With PBEsol, we obtain for cubic Ni7W (Fm-3m, No. 225) a mean atomic volume of 11 A^3/atom.
With r²SCAN, we obtain for monoclinic Si2Ta (C2/m, No. 12) (-1% uniaxial strain along [001]) a mean atomic volume of 16 A^3/atom. In the lab, unstrained Si2Ta (P6422) shows a volume of 14.47 Å³/atom (diffraction).